tetragonal LaRu$_2$P$_2$ (lanthanum ruthenium phosphide) (I4/mmm, tetragonal) by DFT (PBEsol) → phonon-limited resistivity at 300 K 36.3 μΩ cm; vs experiment: resistivity 110 μΩ cm (in the basal plane, 300 K, as recorded in the Material Properties Open Database)